DFT results

LiRh2In (space group Fm-3m) / vdW-DF-cx (remark: without LO-TO splitting) / highest Γ-point phonon frequency 372 1/cm
β-HgS (space group F-43m), +3.6% shear strain between [110] and [001] / r²SCAN (remark: without LO-TO splitting) / highest Γ-point phonon frequency 160 1/cm [expt.: HgS (F-43m): highest zone-centre phonon = 177 cm⁻¹ (film, optical spectra)]
HgScOSe (space group C2/m, No. 12) / GGA-PBEsol (remark: without LO-TO splitting) / highest Γ-point phonon frequency 580 1/cm
Ge5C (space group P-3m1) / r²SCAN (remark: without LO-TO splitting) / highest Γ-point phonon frequency 631 1/cm
Ba2Ag (space group I4/mmm) / HISS (remark: without LO-TO splitting) / highest Γ-point phonon frequency 87 1/cm
RaPbSe2 (space group R-3m, No. 166) / SOGGA (remark: without LO-TO splitting) / highest Γ-point phonon frequency 139 1/cm
CrCu3As2 (space group P-4m2, No. 115) / r²SCAN (remark: without LO-TO splitting) / highest Γ-point phonon frequency 277 1/cm
RbSrCaO6I (space group R3, No. 146), at a pressure of 5 GPa / GGA-PBEsol (remark: without LO-TO splitting) / highest Γ-point phonon frequency 733 1/cm